Computed values

Nb2MoO8 (space group Cmm2), under biaxial strain of +1% in the (001) plane
functional: HSE06 hybrid DFT
calculated direct band gap: 2.976 eV
mean in-plane stress σ∥ (positive = tensile): 5.008 GPa

SnSSe (space group P63mc)
functional: rev-vdW-DF2
E_f: -0.4 eV/atom

TaW4V4 (space group I4/mmm)
functional: r2SCAN meta-GGA
elastic stiffness c33: 369.8 GPa
elastic stiffness c44: 42.58 GPa
VRH Poisson's ratio: 0.394
longitudinal wave velocity of the polycrystalline aggregate: 4.822 km/s
vt (polycrystal): 2.021 km/s
elastic Debye temperature θD: 276.5 K

Cu2SiSe3 (space group P21/c)
functional: HSE06 hybrid DFT
calculated direct band gap: 2.062 eV

PbMg5S4Se2 (space group P3m1)
functional: DFT (PBEsol)
E_f: -1.2 eV/atom

Ba2TiSnO6 (space group P4/mmm)
functional: HSE06 hybrid DFT
remark: doubtful
direction-averaged hole mass mh (harmonic mean): 1.109 m0

kesterite Cu2ZnGeS4 (space group I-4)
functional: DFT (PBEsol)
a: 5.271 Å
lattice constant c: 10.48 Å
crystal density: 4.486 g/cc
⟨dNN⟩: 2.268 Å
lab value: a = 5.342, c = 10.51 Å (X-ray diffraction); Cu2ZnGeS4 (orthorhombic, Pmn21): density 4.37 g/cm³ (experimental density)

SrNi2Ga2 (space group P4/nmm)
functional: MACE-MPA-0 (machine-learned potential)
lowest Γ-point phonon frequency excluding acoustic modes (imaginary reported as negative): 51.38 cm-1